[r2SCAN shifted to the HSE06 gap] RbCO₂N₅ (No. 9): refractive index at 589 nm (at 11° from c) = 1.60, refractive index at 589 nm (along b) = 1.74, refractive index at 589 nm (at 15° from a) = 1.83
[DFT-r2SCAN] FeCrAs₄ (No. 10): shear modulus = 83.1 GPa, Young's modulus = 198 GPa, Poisson ratio = 0.19, density = 6.86 g/cm³, hydrostatic bulk modulus = 105 GPa, universal anisotropy index = 0.57
[r2SCAN+U] Mo₂ScNa₃O₆ (No. 12): net moment = 0.00 μB per atom
[r2SCAN+rVV10] AlNb4Te4Se4 (F-43m): gap slope with pressure = -23.1 meV/GPa, computed gap slope with log volume = 1.39 eV, computed least direct gap slope with log volume = 0.20 eV, log moment slope with log volume = 1.38, hydrostatic bulk modulus = 60.2 GPa
[DFT-r2SCAN] Rh₄YCaGe₄ (No. 123): electrons per atom (filled shells, Ge 4p) = 2.9, band centre from the Fermi level (filled shells, Ge 4p) = -3.84 eV
[DFT-r2SCAN] GaInPd₂Sr (No. 129): bulk modulus = 82 GPa
[r2SCAN+rVV10 shifted to the HSE06 gap] NpBi₂Na₃Se₆ (No. 12): refractive index at 589 nm (perpendicular to the ab plane) = 2.83, refractive index at 589 nm (along b) = 3.05, refractive index at 589 nm (along a) = 3.06
[r2SCAN+U+rVV10 shifted to the HSE06 gap] TlGeVBr₆ (No. 149): computed onset above band gap = 0.05 eV, onset of direct absorption at 10 per μm = 1.62 eV, direct absorption at 589 nm = 2.5 per μm, efficiency of an ideal solar cell 0.5 μm thick by direct absorption = 28.1 %
[r2SCAN+rVV10] SnPbNa₂S₄ (No. 31): mean Bader basin volume (Na) = 9.8 Å³, mean Bader basin volume (Pb) = 29.6 Å³, mean Bader basin volume (Sn) = 18.3 Å³, mean Bader basin volume (S) = 36.1 Å³
[r2SCAN+rVV10] C₁₄H₈N₂O₄ (No. 7): mean Bader charge (C) = 0.24 e, mean Bader charge (H) = 0.11 e, mean Bader charge (O) = -0.85 e, mean Bader charge (N) = -0.47 e
[r2SCAN shifted to the HSE06 gap] HgBiOS (No. 5): refractive index at long wavelengths = 2.88, electronic permittivity = 8.30, refractive index at 589 nm = 3.23, birefringence at long wavelengths = 0.496, birefringence at 589 nm = 0.640, onset of direct absorption at 1 per μm = 2.53 eV
[DFT-r2SCAN] AuAg₃La₆ (No. 11): electrons per atom (filled shells, Au 5d) = 9.5, band centre from the Fermi level (filled shells, Au 5d) = -4.93 eV
[DFT-r2SCAN] K₂Pt(H₂O₂)(CN)₄ (No. 15): bulk modulus = 19 GPa
[DFT-HSE06] Pt₂PaLiP₂ (No. 164): computed band gap = 0.00 eV
[r2SCAN+U] UCa₂K₃O₆ (No. 12): mean Bader basin volume (K) = 18.7 Å³, mean Bader basin volume (Ca) = 12.1 Å³, mean Bader basin volume (U) = 15.7 Å³, mean Bader basin volume (O) = 16.3 Å³
[DFT-r2SCAN] Sn₂Ga₂Au₂Pt (No. 12): plasma frequency = 6.06 eV, rms Fermi velocity = 8.85 ×10⁵ m/s, resistivity times mean free path = 12.6 ×10⁻¹⁶ Ω m², lowest plasma frequency = 4.69 eV, highest plasma frequency = 6.77 eV, resistivity times mean free path along best axis = 10.6 ×10⁻¹⁶ Ω m²
[DFT-r2SCAN] LiCe4Ge4 (Pnma): net moment = 0.55 μB per atom
[DFT-HSE06] Mg14FeVO16 (Pmmm): sizes of the largest moments within atomic spheres (Fe) = 3.41 μB, sizes of the largest moments within atomic spheres (V) = 2.19 μB
[r2SCAN+rVV10] RbYSe4 (P4/nbm): bulk over shear modulus = 1.68, longitudinal sound speed = 3.86 km/s, transverse sound speed = 2.22 km/s, mean sound speed = 2.47 km/s, Debye temperature = 243 K, minimum lattice thermal conductivity = 0.50 W/(m K)
[r2SCAN+U] CoCO₃ (cobalt(II) carbonate) (No. 62): volume = 9.7 Å³ per atom [experiment: CoCO3 (R-3c): volume = 9.37 Å³/atom (diffraction)]
[r2SCAN+rVV10] Si(NH₃)₂F₄·2NH₃ (No. 64): elastic constant (C44) = 5.2 GPa, elastic constant (C55) = 4.1 GPa, elastic constant (C66) = 7.8 GPa
[r2SCAN+rVV10] Mg(BF₄)₂ (magnesium tetrafluoroborate) (No. 15): field gradient Vzz (Mg) = 0.87 ×10²¹ V/m², field gradient's asymmetry (Mg) = 0.81, quadrupole coupling size (Mg) = 4.20 MHz, highest NQR line (Mg) = 1.15 MHz, field gradient Vzz (B) = -0.83 ×10²¹ V/m², field gradient's asymmetry (B) = 0.07
[DFT-r2SCAN] Ir₂CrMo (No. 25): resistivity times mean free path along worst axis = 22.8 ×10⁻¹⁶ Ω m²
[DFT-r2SCAN] Pd₆LaCa₈ (No. 148): resistivity times mean free path along worst axis = 40.1 ×10⁻¹⁶ Ω m²
[DFT-HSE06] Na2SiP2 (Ibam): computed band gap = 1.57 eV
[DFT-r2SCAN] SnPd₅Sc (No. 123): interband ε2 (0.5 eV) = 8.8, interband ε2 (0.75 eV) = 20, interband ε2 (1 eV) = 18, interband ε2 (1.25 eV) = 19, interband ε2 (1.5 eV) = 32, interband ε2 (2 eV) = 31
[r2SCAN shifted to the HSE06 gap] GaZnKF₆ (No. 74): refractive index at long wavelengths = 1.40, electronic permittivity = 1.97, refractive index at 589 nm = 1.41, birefringence at long wavelengths = 0.003, birefringence at 589 nm = 0.003, Abbe number = 97
[r2SCAN+rVV10] ZrCeBa₃S₆ (No. 167): field gradient Vzz (Ba) = 4.64 ×10²¹ V/m², field gradient's asymmetry (Ba) = 0.82, quadrupole coupling size (Ba) = 26.5 MHz, highest NQR line (Ba) = 14.6 MHz, field gradient Vzz (Zr) = -7.28 ×10²¹ V/m², field gradient's asymmetry (Zr) = 0.00
[DFT-r2SCAN] TiIrCu (Cmcm): absorption of a small sphere in water (400 to 700 nm) = 11 μm²/μm³, absorption of a small sphere in water (700 to 1350 nm) = 5.1 μm²/μm³
[DFT-HSE06] KInCl2 (P4/mmm): computed least direct gap = 2.21 eV, computed band gap with spin-orbit coupling = 2.17 eV
[DFT-r2SCAN] In₄NiY (No. 63): electrons per atom (filled shells, Y 4d) = 2.1, band centre from the Fermi level (filled shells, Y 4d) = -2.36 eV, electrons per atom (filled shells, Ni 3d) = 8.9, band centre from the Fermi level (filled shells, Ni 3d) = -1.96 eV, electrons per atom (filled shells, In 5s) = 1.1, band centre from the Fermi level (filled shells, In 5s) = -5.94 eV
[DFT-r2SCAN] CsHSO₄ (caesium hydrogen sulfate) (No. 14): quadrupole coupling size (H) = 0.170 MHz, highest NQR line (H) = 0.134 MHz, field gradient Vzz (S) = 5.53 ×10²¹ V/m², field gradient's asymmetry (S) = 0.37, quadrupole coupling size (S) = 9.27 MHz, highest NQR line (S) = 4.74 MHz